## Sc2ZnO4 [Fd-3m], In substituting for Zn, 1 in 4
HSE results
calculated maximum bandgap in the neighbourhood of the Fermi energy: 3.648 eV
calculated ε(lowest unoccupied) − ε(highest occupied): 0.000 eV

## Mg3NiO4 [Pm-3m], Fe substituting for Ni, 1 in 8
HSE results
remark: doubtful
calculated maximum bandgap in the neighbourhood of the Fermi energy: 2.816 eV

## SnB₂O₃F₂ [P31m, No. 157], lithium atom occupying a tin lattice site (Li_Sn), 1 in 8
HSE results
remark: doubtful: the run may have ended in a false, metastable or unconverged electronic or spin state
calculated maximum bandgap in the neighbourhood of the Fermi energy: 5.715 eV
lab value: undoped SnB2O3F2 (P31m): band gap = 5.1 eV (powder, UV-vis reflectance)

## AgSAsO [P2₁, No. 4]
HSE results
calculated maximum bandgap in the neighbourhood of the Fermi energy: 2.825 eV
calculated ε(lowest unoccupied) − ε(highest occupied): 2.825 eV